First-principles data

At the PBEsol level, Ti₃VS₆ (space group R-3, rhombohedral) shows a V/N of 16.5 Å3/atom.
At the r2SCAN level, Sr2Zn3Al5 (space group P-4m2) (+1.5% biaxial strain in the (110) plane) shows a V/N of 21.4 Å3/atom.
Experiment gives Cr2B (I4/mcm) at ambient pressure a volume of 9.67 Å³/atom (diffraction). At the PBEsol level, CuAl2-type dichromium boride (P = 1.5 GPa) shows a V/N of 9.1 Å3/atom.
In the lab, unstrained Bi4Se3 (R-3m) shows a volume of 30.08 Å³/atom (diffraction). At the r2SCAN+D3(BJ)-ATM level, laitakarite (Bi₄Se₃) (-1.2% uniaxial strain parallel to [11-20]) shows a V/N of 30.8 Å3/atom.
According to HSE06+D3, C₅H₉Br₄Hg₂NO₂ (space group P1, triclinic) has a V/N of 15.2 Å3/atom.
According to SevenNet-0 (machine-learned potential), MnWP₂ (space group P6₃/mmc, hexagonal) has a V/N of 13.0 Å3/atom.
According to r2SCAN+rVV10, HfS₂ (hafnium disulfide) (space group R-3m, rhombohedral) has a V/N of 22.5 Å3/atom.
Measurements on unstrained Sr3SiO (Pnma) find a volume of 25.54 Å³/atom (diffraction). At the r2SCAN level, orthorhombic inverse perovskite Sr₃SiO (-2.4% biaxial strain parallel to (001)) shows a V/N of 24.9 Å3/atom.
According to MACE-MPA-0 (machine-learned potential), Ta4CrFe3 (space group I4/mmm) has a V/N of 14.4 Å3/atom.
At the bond-order (force field) level, ordered CdSe₀.₂Te₀.₈ (space group I-4, tetragonal) shows a V/N of 32.7 Å3/atom.
According to MEAM (force field), Cr₅Ni₃ (space group Cmmm, orthorhombic) (remark: doubtful: it relaxed to a cell whose proportions differ from the given one's by over 8%) has a V/N of 11.6 Å3/atom.
At the r2SCAN+rVV10 level, Hf₃Fe₄Sn (space group R-3m, rhombohedral) shows a V/N of 14.8 Å3/atom.
In experiments on C12H12CrO6 (R3) at ambient pressure, the volume is 10.30 Å³/atom (293 K, diffraction). According to LDA, C₁₂H₁₂CrO₆ (space group R3, rhombohedral) (P = 1.5 GPa) has a V/N of 8.4 Å3/atom.
According to r2SCAN, Mg₂Sc₂Pd₃Pt₉ (space group Cm, monoclinic) (ordered Cm structure with 33% unlike-atom pairs) has a V/N of 15.4 Å3/atom.
According to optB88-vdW, KLiSn₄I₁₀ (space group I422, tetragonal) has a V/N of 38.8 Å3/atom.
At the r2SCAN level, Ga₃Al₅PAs₇ (space group Pm, monoclinic) (-0.8% uniaxial strain parallel to [001]) shows a V/N of 22.4 Å3/atom.